At the PBE+D3(BJ) level, Ca2N (dicalcium nitride) (space group R-3m, No. 166) shows a resistivity times mean free path, ρλ (in the basal plane) of 21.70 10⁻¹⁶ Ω m² and a resistivity times mean free path, ρλ (along c) of 214.0 10⁻¹⁶ Ω m².

At the revPBE level, Pb2ZrTiO6 (PZT 50/50) (space group R3m, No. 160) (remark: doubtful: it includes the strain energy of another functional's geometry) shows an energy relative to the P4/mmm structure of -30.20 meV/atom.

At the DFT-PBE level, BaNCTeCl (space group P21/m, No. 11) shows a formation energy of -0.9 eV/atom.

At the DFT (LDA) level, NaAgNb2O6 (space group R3) (remark: doubtful) shows a hole mass (harmonic mean over directions) of 2.022 m_e.

At the GFN1-xTB (tight binding) level, α-silicon nitride ((0001)-plane biaxial strain: -2.4%) shows a calculated smallest direct gap of 5.167 eV. Measurements on unstrained Si3N4 (P31c) find an optical gap of 5.6 eV (powder, diffuse reflectance edge).

At the DFT-PBE level, Cu5Ni3 (space group P2/m, No. 10) ((010)-plane biaxial strain: +1.5%) shows an energy relative to the unstrained cell of 3.950 meV/atom and a mean in-plane stress, positive in tension of 3.890 GPa.

At the DFT-PBEsol level, Pd4GeSi3 (space group Pm, No. 6) ((001)-plane biaxial strain: +2.4%) shows a volume of 15 Å³/atom.

At the DFT-PBEsol level, cubic BAs (space group F-43m) shows a volume of 14 Å³/atom. Experimentally, it has a volume of 13.63 Å³/atom (diffraction).

According to DFT-PBE, MnNi2 (space group P-3m1) (remark: without LO-TO splitting) has a highest zone-center phonon of 280 cm-1.

According to PET-OMat-S (machine-learned potential), Ni5Sc (space group P6/mmm, No. 191) (uniaxial strain ε = -1.6% along [0001]) has an energy relative to the unstrained cell of 2.848 meV/atom and a uniaxial stress, positive in tension of -4.434 GPa.

At the PBE+U level, Ni2Te3O8 (space group C2/c, No. 15) shows a formation energy of -1.5 eV/atom.

According to PET-OMat-S (machine-learned potential), Li12CrMoN8 (space group P-4m2) (remark: without LO-TO splitting) has a highest zone-center phonon of 882 cm-1.

At the DFT-PBE level, NiSc3Si3 (space group C2/m, No. 12) shows a magnetic moment of 0.0 μB/atom.

At the DFT-r2SCAN level, sphalerite-type cadmium telluride ((001)-plane biaxial strain: -1%) shows a volume of 35 Å³/atom. Experimentally, unstrained CdTe (F-43m) has a volume of 34.01 Å³/atom (diffraction).

According to HSE06@PBE, PbK4I6 (space group Pbam, No. 55) (uniaxial strain ε = +3% along [001]) has a calculated band gap of 3.7 eV.

According to PBE+D3(BJ), CuSe (copper monoselenide) (space group P4/nmm, No. 129) has a density of states within about 0.2 eV of the Fermi level of 0.680 states/eV per atom, a mean Fermi velocity of 4.740 10⁵ m/s and an energy relative to the P63/mmc structure of 23.83 meV/atom.

At the MACE-MPA-0 (machine-learned potential) level, NaCl-type mercuric telluride shows a volume of 29 Å³/atom. Measurements on HgTe (F-43m) find a volume of 34.01 Å³/atom (diffraction).

At the PET-MAD-S 1.6 (machine-learned potential) level, Si4GeSn3 (space group P2, No. 3) shows a volume of 26 Å³/atom.

According to MS2, RbF (space group P63/mmc) (remark: doubtful; without LO-TO splitting) has a highest zone-center phonon of 181 cm-1. In the lab, RbF (Fm-3m) shows a highest zone-centre phonon of 156 cm⁻¹ (far-infrared reflection).

According to PBE+U, MnLiC2O6 (space group R-3, No. 148) has a largest spin moment on one atom of 4.300 μB.

According to TPSS, AlSbO2Se2 (space group Cmmm, No. 65) (remark: doubtful: it includes the strain energy of another functional's geometry) has a formation energy of -1.0 eV/atom.

At the vdW-DF-cx level, Al5PAs4 (space group R3m, No. 160) shows a volume of 23 Å³/atom.

According to DFT-PBEsol, SnHgSeTe (space group Pm) has a mean distance from the Hg site to its first shell of neighbours of 2.852 Å.

According to PET-OMAD-S (machine-learned potential), CuAg (space group P4/mmm, No. 123) has a bulk modulus of 131 GPa.